First-principles data

PET-MAD-S 1.6 (machine-learned potential) predicts that Ga2NP [R3m, rhombohedral] (at 6 GPa) has a volume of 14.9 Å³/atom.
PBE+D3 predicts that ZnGeN2 (zinc germanium dinitride) [R-3m, rhombohedral] has a volume of 9.7 Å³/atom. In the lab, ZnGeN2 (Pna21) shows a volume of 11.40 Å³/atom (diffraction).
Stillinger-Weber (force field) predicts that Se3TeZn4 [Cm, monoclinic] (+1% uniaxial deformation along [010]) has a volume of 24.4 Å³/atom.
DFT (PBE) gives ClNPb2 [R-3m, rhombohedral] (at 1 GPa) a volume of 22.8 Å³/atom.
AM05 predicts that Al2Nb [Fm-3m, cubic] has a volume of 19.7 Å³/atom.
MACE-MPA-0 (machine-learned potential) gives K3O4RbSe [R3m, rhombohedral] a volume of 25.4 Å³/atom.
PET-MAD-S 1.6 (machine-learned potential) gives B8N7P [Cm, monoclinic] (-0.8% uniaxial deformation along [100]) a volume of 6.5 Å³/atom.
MEAM (force field) gives L11 CuPt [R-3m, rhombohedral] (+1% uniaxial deformation along [0001]) a volume of 13.9 Å³/atom.
MACE-MPA-0+D3(BJ) (machine-learned potential) gives AlAs2In [F-43m, cubic] a volume of 25.5 Å³/atom.
PBE+D3(BJ) predicts that AsBiSe2Te [R3m, rhombohedral] has a volume of 26.7 Å³/atom.
PET-OMAD-S (machine-learned potential) predicts that TaNb3P4 [C2] (+1.5% uniaxial strain along [100]) has a volume of 15.7 Å³/atom.
r2SCAN+D3(BJ) gives In2O6SiZn [I4/m, tetragonal] a volume of 10.2 Å³/atom.
PBE+D3(BJ) gives SSe3TiW [P3m1, trigonal] a volume of 19.7 Å³/atom.
SevenNet-0+D3(BJ) (machine-learned potential) predicts that Hf2KLaO6 [Amm2, orthorhombic] has a volume of 13.9 Å³/atom.
DFT (PBEsol) gives Al3As2Sb [Imm2, orthorhombic] (+2.4% uniaxial deformation along [100]) a volume of 25.2 Å³/atom.
LAK gives InN2Y [P4/mmm, tetragonal] a volume of 14.1 Å³/atom.
WC gives Al3GaN4 [P-43m, cubic] (under biaxial strain of +1% in the (001) plane) a volume of 10.8 Å³/atom.
WC predicts that cubic diamond (carbon) (at 3 GPa) has a volume of 5.7 Å³/atom. In experiments on C (Fd-3m) at ambient pressure, the volume is 5.67 Å³/atom (323 K, diffraction).
SevenNet-0 (machine-learned potential) gives Hg2STe [R3m] (+1.5% uniaxial strain along [11-20]) a volume of 32.1 Å³/atom.
PET-OMat-S (machine-learned potential) predicts that BiZn [Pbca, orthorhombic] has a volume of 28.3 Å³/atom. When BiZn (P63mc) is measured, the volume is 33.44 Å³/atom (diffraction).
DFT (PBEsol) predicts that spinel cadmium aluminum oxide (+1.6% uniaxial deformation along [001]) has a volume of 10.6 Å³/atom.
DFT (PBEsol) gives Al2N5Sc3 [C2/m, monoclinic] (under biaxial strain of -4.5% in the (100) plane) a volume of 9.5 Å³/atom.
DFT (PBE) predicts that α-titanium has a volume of 17.4 Å³/atom. Measurements on it find a volume of 17.64 Å³/atom (diffraction).
MACE-MPA-0 (machine-learned potential) predicts that BaO2STi [P4/mmm, tetragonal] has a volume of 16.4 Å³/atom.